Simulation summary

Crystal & Space group & System & Functional & Remark & Result & measured \\
\hline
Fe₇Ta₆ & R3m & - & r2SCAN & - & largest atom-resolved magnetic moment 2.75 Bohr magnetons; spontaneous magnetization 0.15 T; absolute DOS spin polarization at EF 29 %; E(lowest non-FM order) − E(FM) -76.5 meV per magnetic atom & - \\
Hf3CBi & Cmcm & - & r2SCAN & - & density 13.35 g/cm³; formation energy with respect to competing phases 0 meV per atom; E_coh per atom 6.38 eV per atom; DOS at EF 0.41 per eV per atom & - \\
tetragonal Mo5Si3 & I4/mcm & (111) surface & r2SCAN & - & surface energy per unit area 2.60 J m⁻² & - \\
Sr₃Sb₄ & Fdd2 & - & the study of doping limits (r²SCAN+rVV10, against HSE06's band edges) & - & n-type doping limit below the conduction band minimum -0.71 eV; Fermi-level limit for hole doping, measured upward from the top of the valence band -0.27 eV; higher of the two doping limits, each measured into the gap from its band edge -0.27 eV & - \\
Zr₃N & R3̄c & - & r²SCAN, with the LDA for the positron & - & defect-free positron lifetime τ_bulk 159 ps & - \\
Pb₂Zr₆O & P4/mnc & (110) surface & r2SCAN & - & surface energy per unit area 1.46 J m⁻² & - \\
Cd₇HgCu₁₆Si₈S₃₂ & Cm & - & HSE06 & - & theoretical energy gap 2.19 eV & - \\
molybdenum digermanide & P6₂22 & (112̄0) surface & r2SCAN & - & surface energy per unit area 1.37 J m⁻² & - \\
quartz-type aluminium arsenate & - & - & r²SCAN0 & - & atomic volume 13.7 Å3/atom & volume 13.63 Å³/atom (293 K, diffraction) \\
4H-carborundum & - & - & DD-RSH-CAM & - & theoretical energy by which the lowest direct gap exceeds the band gap with the DD-RSH-CAM functional 1.24 eV & - \\
BaK₂Br₆ & P1̄ & - & r²SCAN+rVV10 & - & net magnetic moment μ 0.00 Bohr magnetons per atom & - \\
Bi₄O₄Se₃ & Amm2 & N-for-O substitution & the study of a defect (r²SCAN, against HSE06's band edges) & - & defect formation energy at mid-gap under the most favorable growth conditions 2.27 eV; ΔHf of the defect at EF = E_VBM + Eg/2 on its energetically preferred site, in its most favorable growth limit 2.27 eV & - \\
Pd2Sb & Cmc21 & - & LDA & - & density 11.09 g/cm³; formation energy with respect to competing phases -3 meV per atom; DOS at EF 0.23 per eV per atom & density 10.694 g/cm³ (naldrettite, calculated from X-ray cell) \\
ZrTl₂Te₃ & C2/m & elements: metals & r²SCAN+rVV10 & - & ΔE for the lowest-energy site swap of two unlike atoms 0.98 eV & - \\
rhombohedral C3S & R3m & - & r²SCAN+rVV10 & - & atomic volume 13.5 Å3/atom & volume 13.10 Å³/atom (diffraction) \\
Al₃Pa₄ & P6/mmm & - & r2SCAN & - & net magnetic moment μ 0.00 Bohr magnetons per atom & - \\
Zr2Ti2GaC3 & P63/mmc & interstitial Cl & r2SCAN & with one Ga atom pushed out of its site & excess volume of the cell with one added Cl atom over the pristine cell 10.8 Å^3 & - \\
Mg2HgTe3 & P3m1 & - & r²SCAN+rVV10 & - & net magnetic moment μ 0.00 Bohr magnetons per atom & - \\
Ga₈CuSc₂ & P4/mmm & - & r2SCAN & - & rigidity modulus 37 GPa; E-modulus 97 GPa & - \\
NbTi₂AlSr₄O₁₂ & I4/mmm & - & HSE06 & - & theoretical energy gap 3.45 eV & - \\
NiAg₁₈N₆Se₅O₁₈ & P3 & - & r2SCAN & - & theoretical energy gap 0.39 eV & - \\
CuLuSrS₃ & Cmcm & - & r²SCAN, averaged at 300 K, over all directions & - & mean hole effective mass mh* 0.99 m_0 & - \\
HoMgGe & P-62m & (10-10) surface & r2SCAN & - & vacuum work function 3.11 eV & - \\
Bi₃GeSe₆ & Cmc2₁ & (201) surface & r²SCAN+rVV10 & perhaps lowered by a distortion & surface energy per unit area 0.30 J m⁻² & - \\